Simulation summary

According to MACE-MPA-0 (machine-learned potential), monoclinic TaNbRe2 [C2/m] has a formation energy per atom of -0.18 eV/atom.
According to MACE-MPA-0 (machine-learned potential), orthorhombic NiGe [Pnma] has a V/N of 13.7 Å³/atom. Measurements on it find a volume of 13.40 Å³/atom (diffraction).
According to DFT (LDA), tetragonal Cs2SnPbCl6 [P4/mmm] (superlattice with a 1 + 1 repeat) has a hole effective mass mh* harmonically averaged over directions of 0.102 m_0.
At the revPBE+D3(BJ) level, orthorhombic SrCa [Pmmn] (superlattice with a 2 + 2 repeat) shows a V/N of 46.2 Å³/atom.
According to SevenNet-0 (machine-learned potential), Au2AlPbO4 [P-3m1] (1 + 1 superlattice) has a bulk modulus K of 138 GPa.
According to PET-OMat-S (machine-learned potential), orthorhombic Cs2IBr [Pmma] (superlattice with a 4 + 4 repeat) has a V/N of 46.9 Å³/atom.
According to GFN1-xTB (tight binding), cubic aluminum arsenide has a V/N of 21.7 Å³/atom. As measured, it has a volume of 22.67 Å³/atom (diffraction).
At the rev-vdW-DF2 level, a 2D form of SnSTe (two monolayers in the same orientation, tellurium above tin) shows a computed Eg of 0.00 eV.
At the DFT-HSE06 level, trigonal Hf2Zr2NbVN6 [P3m1] (superlattice with a 1 + 1 repeat) (remark: not the ground state) shows a largest local spin magnetic moment μ_spin of 1.869 μ_B.
According to revPBE, SnGeSeS [Pm] (4 + 4 superlattice) has a hole effective mass mh* harmonically averaged over directions of 0.752 m_0.
According to DFT-PBE, triclinic ZrTiSi2N4O2 [P1] (superlattice with a 2 + 2 repeat) has a formation energy per atom of -1.68 eV/atom.
At the r2SCAN+D3(BJ) level, a 2D form of InGaSe2 (two monolayers in the same orientation, selenium above indium) (remark: doubtful) shows an ionisation energy of 6.05 eV.